First-principles data

* BaCaTi2O6 (P4/mmm): DFT (PBEsol) volume 12.0 Å³/atom
* Nb2MoVO8 (Pm), +1% axial strain in the [100] direction: MACE-MPA-0 (machine-learned potential) (remark: doubtful: it relaxed to a cell whose proportions differ from the given one's by over 8%) volume 12.3 Å³/atom
* InB5As6 (Amm2), at a pressure of 6 GPa: rev-vdW-DF2 volume 17.2 Å³/atom
* CaZnO2 (P3m1), biaxially strained by +1% in the (0001) plane: PET-OMat-S (machine-learned potential) volume 12.2 Å³/atom
* NbWV2O8 (Cmm2), biaxially strained by +1.2% in the (100) plane: SevenNet-0 (machine-learned potential) (remark: doubtful: it relaxed to a cell whose proportions differ from the given one's by over 8%) volume 11.8 Å³/atom
* Sr2VMoO6 (Fm-3m): DFT (r2SCAN) (remark: not the ground state; doubtful) volume 11.9 Å³/atom
* BiTaO4 (Cmmm), started as P2/m: DFT (PBEsol) volume 14.1 Å³/atom; vs experiment: BiTaO4 (Pnna): volume = 13.72 Å³/atom (diffraction)
* GaAlBN3 (P3m1): PET-OMat-S (machine-learned potential) volume 9.5 Å³/atom